Simulation summary

Ti2SnSiO8 (Pmmm), at 8 gigapascals by r2SCAN -> volume 10 Å³/atom
GeSc2Te4 (I-4m2), at 4 gigapascals by PBE -> volume 28 Å³/atom
Cu2CoAl (P3m1) by PET-OMat-S (machine-learned potential) -> volume 12 Å³/atom
rhombohedral BTO, +2% uniaxial strain parallel to [0001] by rigid-ion Morse (force field) (remark: doubtful) -> volume 13 Å³/atom; vs experiment: unstrained BaTiO3 (R3m): volume 12.84 Å³/atom (diffraction)
NaTl-type lithium aluminide by MACE-MPA-0 (machine-learned potential) -> volume 16 Å³/atom
SnSi5 (P3m1) by PBE -> volume 23 Å³/atom
niobium dioxide (I4_1/amd) by PBEsol (remark: doubtful) -> volume 12 Å³/atom; vs experiment: NbO2 (I41/a): volume 11.59 Å³/atom (diffraction)
RuCoAl2 (P4/mmm), P4/mmm-type order, 67% pairs of dissimilar atoms by PBEsol -> volume 12 Å³/atom
HfSnO4 (Cmmm) by PET-MAD-S 1.6+D3(BJ) (machine-learned potential) -> volume 12 Å³/atom
ordered In0.5Al0.5P (R3m), under biaxial strain of +1% in the (0001) plane by PBE -> volume 24 Å³/atom
RbAu (Pm-3m) by PBEsol -> volume 33 Å³/atom; vs experiment: volume 34.41 Å³/atom (293 K, diffraction)
Pb2HfSnO6 (I4mm) by PBEsol -> volume 14 Å³/atom
indium (Pm-3m) by SevenNet-l3i5 (machine-learned potential) -> volume 29 Å³/atom; vs experiment: In (I4/mmm): volume 26.14 Å³/atom (diffraction)
Li4CuAsF3 (P6/mmm) by WC -> volume 12 Å³/atom
ordered In1.5Ga0.5O3 (R32), under biaxial strain of +1.5% in the (10-10) plane by PBEsol -> volume 12 Å³/atom
Cu2ZnSnO4 (P-3m1) by MACE-MPA-0 (machine-learned potential) -> volume 14 Å³/atom